Simulation summary

formula, space group, case, observed, method, remark, result
Ba2SH2, No. 164, at p = 3 GPa, -, r2SCAN meta-GGA, -, volume per atom 24 Å³ per atom
Zn3CdO2SeS, P1, -, -, GGA-PBEsol, -, incompressibility 94 GPa
BaBiBS4, No. 12, -, -, r2SCAN meta-GGA, -, direction-averaged optical dielectric constant 5.806; isotropically averaged refractive index n(λ → ∞) 2.409
CdZn4S2Te3, No. 160, under biaxial strain of -0.8% in the (10-10) plane, -, r2SCAN meta-GGA, without LO-TO splitting, maximum zone-center phonon frequency (no LO-TO splitting) 326 cm-1
Ni2PtMn, No. 123, -, -, HSE06 hybrid DFT, -, ΔE_f -0.5 eV/atom
Cs2GeCl5Br, No. 107, -, -, r2SCAN+D3(BJ), -, CBM effective mass 0.70 m_e
HfSnGe2O8, No. 65, -, -, r2SCAN meta-GGA, without LO-TO splitting, maximum zone-center phonon frequency (no LO-TO splitting) 820 cm-1
Li5NI2, Immm, -, -, GGA-PBEsol, -, θ_D from elastic constants 255.5 K
V2Al3, No. 12, +2% uniaxial strain parallel to [001], -, PET-OMAD-S (machine-learned potential), -, energy relative to the unstrained structure 2.905 meV atom⁻¹; tension-positive uniaxial stress 3.206 GPa
beta-MoGe2, I4/mmm, -, -, HSEsol, -, lowest ω_opt(Γ) (< 0 if imaginary) 197.0 cm-1
ordered AlSb0.5As0.5, No. 123, -, -, r2SCAN meta-GGA, -, volume per atom 21 Å³ per atom
YCuOS, No. 129, at p = 5 GPa, -, HSE06 hybrid DFT, -, volume per atom 15 Å³ per atom
GeBi2SeTe3, No. 160, under biaxial strain of +1.2% in the (11-20) plane, -, DFT-LDA, -, energy relative to the unstrained structure 2.175 meV atom⁻¹; half-trace of the in-plane stress tensor (compression negative) 0.978 GPa
KLaPbF6, No. 143, -, -, r2SCANh, -, calculated energy gap 6.5 eV
CaCuAg, Imma, -, -, GGA-PBEsol, -, incompressibility 69 GPa
zinc-blende CdSe, F-43m, -2% biaxial strain in the (110) plane, -, GGA-PBEsol, -, energy relative to the unstrained structure 5.337 meV atom⁻¹; half-trace of the in-plane stress tensor (compression negative) -1.508 GPa
Ga5AlP4As2, No. 156, -, -, PET-MAD-S 1.6 (machine-learned potential), -, lowest ω_opt(Γ) (< 0 if imaginary) 40.81 cm-1; orientation-averaged phonon thermal conductivity at 300 K 28.25 W/(m K); basal-plane (⊥ c) lattice thermal conductivity at T = 300 K 32.99 W/(m K); lattice thermal conductivity κ_L along c at 300 K 18.77 W/(m K); lattice thermal conductivity (κ_xx + κ_yy + κ_zz)/3 at 300 K with one isotope per element 29.01 W/(m K)
MgZnS2, Pmmn, -, -, r2SCAN meta-GGA, -, volume per atom 17 Å³ per atom
WVS3Te, P3m1, -, -, PBEsol+SOC, -, magnetization M 0.1 μB/atom
Ir (iridium), -, -, "Ir (Fm-3m): product of resistivity and mean free path 3.8 10⁻¹⁶ Ω m² (film, 295 K, by Fuchs' model, Fuchs-Sondheimer fit of resistivity against thickness)", r2SCAN meta-GGA, -, density of states within about 0.2 eV of the Fermi energy 0.890 states/eV per atom; ⟨v_F⟩ 8.088 10⁵ m/s; ħω_p (directional average) 10.78 eV; direction-averaged ρλ 3.732 10⁻¹⁶ Ω m²
In4AsPSb2, No. 82, -, -, HSE06 hybrid DFT, -, ΔE_f -0.3 eV/atom
Hf2TiSe3S3, No. 1, at p = 6 GPa, -, HSE06+D3(BJ), doubtful: the gap is so narrow that the bands may be crossed or inverted, calculated E_g^dir 1.132 eV
SrScPd2Al, No. 119, -, -, GGA-PBEsol, -, density of states within about 0.2 eV of the Fermi energy 0.677 states/eV per atom; modulus of rigidity (Hill average) 23.80 GPa; polycrystalline Young's modulus (Hill) 64.77 GPa; elastic constant C11 100.6 GPa; elastic constant C12 66.65 GPa; elastic constant C13 62.34 GPa
SbBP2, No. 156, -, -, HSE06 hybrid DFT, without LO-TO splitting, maximum zone-center phonon frequency (no LO-TO splitting) 696 cm-1